Compound	Space group	Theory	Average volume per atom [Å³/atom]	measured
layered lithium chromium oxide	R3̄m, #166	r2SCAN+U	8.7	volume 8.76 Å³/atom (diffraction)
Be2CoS3	I-4m2	r2SCANh	15.8	-
hexagonal iron(III) fluoride	P6̄2c, #190	r2SCAN+U	12.0	FeF3 (R-3c): volume 12.98 Å³/atom (diffraction)
tetragonal MnFe₆PtN₂	I4/mmm, #139	r²SCAN	11.3	-
SrMnO3	Pm-3m	r²SCAN	10.9	SrMnO3 (P63/mmc): volume 11.64 Å³/atom (diffraction)
trigonal SrMnFeAs₂	P3̄m1, #164	r²SCAN	22.1	-
MnCo5BeSi	P4/mmm	r²SCAN	10.5	-
rhombohedral Cs₃MoO₃F₃	R3, #146	r²SCAN	21.6	-
tetragonal spinel zinc manganite	-	r²SCAN	10.8	volume 10.80 Å³/atom (diffraction)
cubic V₂SiO₄	Fd3̄m, #227	r²SCAN	9.9	-
ZnTh(BO3)2	P-421m	LDA	11.9	-
ThMnGeO	P4/nmm	r2SCAN+rVV10	17.5	-